{"formula": "Mg2SSe", "sg": "R-3m", "case": "(11-20) surface, 7.5 Å film", "xc": "RPBE", "theoretical direct gap E_g,dir [eV]": 1.616}
{"formula": "zinc-blende cadmium(II) oxide", "case": "(110) surface plane, film 5.4 angstroms in thickness", "xc": "DFT (r2SCAN)", "theoretical direct gap E_g,dir [eV]": 1.024, "experimental value": "bulk CdO (phase not stated): smallest direct gap 2.28 eV (100 K, thermoreflectance)"}
{"formula": "monoclinic Si2GeN4", "sg": "P2_1/m", "case": "(010) surface plane, film 4.4 angstroms in thickness", "xc": "PBE0@PBE", "theoretical direct gap E_g,dir [eV]": 2.774}
{"formula": "rock-salt tin monotelluride", "sg": "Fm-3m", "case": "(001) surface plane, film 18.9 angstroms in thickness", "xc": "DFT (r2SCAN)", "theoretical direct gap E_g,dir [eV]": 0.423, "experimental value": "bulk SnTe (Fm-3m): band gap 0.18 eV"}
{"formula": "β-GaAlO3", "case": "(001) surface plane, film 22.0 angstroms in thickness", "xc": "DFT-LDA", "theoretical direct gap E_g,dir [eV]": 1.823, "experimental value": "GaAlO3 (alloy, R-3c): band gap 6.45 eV (film, XPS energy-loss onset)"}
{"formula": "alpha-cristobalite silicon dioxide", "case": "(100) surface plane, film 10.1 angstroms in thickness", "xc": "hybrid DFT (HSE06)", "theoretical direct gap E_g,dir [eV]": 3.925, "experimental value": "bulk SiO2 (P42/mnm): optical gap 8.75 eV (single crystal, 290 K, optical absorption threshold)"}
{"formula": "orthorhombic SnGeSeTe", "sg": "Pmc2_1", "case": "2D sheet, layer count 2", "xc": "PBE0@PBE", "theoretical direct gap E_g,dir [eV]": 1.966}
{"formula": "rutile hafnium dioxide", "case": "(100) surface plane, film 12.1 angstroms in thickness", "xc": "DFT (PBE)", "theoretical direct gap E_g,dir [eV]": 4.040, "experimental value": "bulk HfO2 (phase not stated): smallest direct gap 5.9 eV"}